[r²SCAN+rVV10] BaZn2Al2 [No. 139]: volume = 21.9 Å³/atom
[r²SCAN+rVV10] Cs2CdBr2Cl2 [No. 139]: net moment = 0.00 μB/atom
[DFT-PBE] CrTi3N4 [No. 221]: density = 5.56 g/cm³, energy above competing phases = 21 meV/atom, cohesive energy = 6.53 eV/atom, states at Fermi level = 0.40 per eV per atom
[r²SCAN+U] AgNiF3 [No. 65]: energy of formation = -1.85 eV/atom
[DD-r²SCANH with spin-orbit coupling] Ra2AgReO6 [No. 225]: excess of the least direct gap over the band gap by DD-r2SCANH = 0.13 eV
[spin-polarised G0W0@HSE06 (with PBEsol+U's spin-orbit coupling added)] tetragonal perovskite potassium chromium trifluoride, start: HSE06: band gap by G0W0 from HSE06 with spin-orbit coupling = 5.38 eV, splitting of the conduction edge between the spins by G0W0 from HSE06 with spin-orbit coupling = 0.00 eV, margin from the conduction edge up to the lowest empty d level by G0W0 from HSE06 with spin-orbit coupling = 1.10 eV
[DFT-r2SCAN] double perovskite Mn2FeReO6: calculated band gap = 0.00 eV
[r²SCAN+rVV10] Tl2Hg3S4 [No. 15]: volume = 25.4 Å³/atom; vs lab value: volume 25.07 Å³/atom (293 K, diffraction)
[DFT-r2SCAN] Co2InSe2 [No. 139]: volume = 20.4 Å³/atom
[DFT-r2SCAN] CaLaTiMoO6 [No. 7]: largest atomic moment = 1.43 μB, magnetisation = 0.00 T, lead of parallel spins over the best other order = -68 meV per magnetic atom
[DFT-PBE] K4RhO4 [No. 87], compare: mixture: volume in PBE = 19.33 Å³ per atom, formation energy in PBE = -1.167 eV per atom, largest moment on an atom in PBE = 1.27 μB
[r²SCAN+U+rVV10] K2NiCoCl6 [No. 164]: volume = 23.5 Å³/atom